With r2SCAN+rVV10, we obtain for MnP-type CrAs a m_spin(Cr) of 2.80 Bohr magnetons and a m_spin(As) of 0.00 Bohr magnetons. As measured, CrAs (Pnma) has an ordered moment of 1.7 μB (MnP type, for Cr).
With GGA-PBE, we obtain for rock-salt UN a m_spin(U) of 1.05 Bohr magnetons. Experimentally, it has an ordered moment of 0.75 μB (NaCl type, for U, extrapolated to 0 K, neutron diffraction).
Calculations on Cu [Fm-3m] with BEEF-vdW yield a volume of 12.4 Å³ per atom. Experiment gives it a volume of 11.49 Å³/atom (180 K, diffraction).
With r2SCAN+D4, we obtain for rutile MgF2 a top Γ-point phonon frequency ν_max with the long-range dipole-dipole (LO-TO) correction of 629 1/cm.
With r2SCAN0, we obtain for Fe2MnSi [Fm-3m] an enthalpy of formation of 0.04 eV atom⁻¹.
With vdW-DF3-opt2, we obtain for shandite Sn2Co3S2 a volume of 15.4 Å³ per atom. As measured, it has a volume of 15.54 Å³/atom (diffraction).
With r2SCAN0, we obtain for demicheleite-(Br) (BiSBr) (on the r2SCAN+rVV10 structure) a theoretical smallest valence-to-conduction band separation at the same k-point of 3.71 eV. In experiments on BiSBr (Pnma), the smallest direct gap is 2.25 eV (nanostructure, optical absorption).
Calculations on vacancy-ordered double perovskite SnCs2I6 with HSE06+D3 (remark: the highest of several) yield a longitudinal-optical (LO) phonon frequency at the Brillouin zone center of 187 1/cm.
With rev-vdW-DF2, we obtain for CdTe (cadmium telluride) a volume of 35.2 Å³ per atom. In experiments on it, the volume is 34.01 Å³/atom (diffraction).
With r2SCAN+D4, we obtain for YAuGe (yttrium gold germanide) [No. 186] a sound velocity, longitudinal of 4.24 km s⁻¹, a shear wave velocity of 2.32 km s⁻¹ and a T_Debye of 279 K. In experiments on YAuGe (P63mc), the Debye temperature is 289 K (calorimetric, T^3 term of the low-temperature specific heat).
With LC-ωPBE, we obtain for orthorhombic alpha-CuSCN (on the r2SCAN structure) a theoretical smallest valence-to-conduction band separation at the same k-point of 8.74 eV. As measured, CuSCN (rhombohedral beta-CuSCN, R3m) has a smallest direct gap of 3.84 eV (film, UV-vis absorption).
With LAK, we obtain for wurtz-stannite CdLi2GeS4 a volume of 21.8 Å³ per atom. As measured, it has a volume of 21.10 Å³/atom (296 K, diffraction).
With r2SCAN+rVV10, we obtain for MnCoNiLi3O6 [No. 5] a m_spin(Ni) of 1.60 Bohr magnetons and a m_spin(Mn) of 2.53 Bohr magnetons.
Calculations on fluorite CeO2 with B3LYP yield an a-axis lattice constant of 5.462 Å. In the lab, it shows a = 5.41 Å (fluorite, X-ray diffraction).
With vdW-DF2, we obtain for GdRh2Si2 (gadolinium rhodium silicide) [No. 139] a m_spin(Gd) of 6.98 Bohr magnetons.
With RPBE, we obtain for alpha-SbO2 an a-axis lattice constant of 5.635 Å, a lattice parameter b of 4.965 Å and a c-axis lattice parameter of 12.108 Å. As measured, it has a = 5.434, b = 4.809, c = 11.779 Å (diffraction, on the paper's own axes).